Calculated properties

With LDA, we obtain for VCu$_3$S$_4$ in P-43m, #215 a calculated band-gap energy of 0.00 eV. When VCu3S4 (P-43m) is measured, the optical gap is 1.3 eV (at an unstated temperature, by infrared absorption).

With PBEsol, we obtain for ordered In$_{0.25}$Ga$_{0.25}$Al$_{0.5}$Sb in C2/m, #12 a density of states N(E) averaged over approximately E$_F$ ± 0.4 eV of 0.524 states/eV per atom and a maximum zone-centre phonon frequency ω$_{max}$ of the modelled cell of 216.1 cm-1.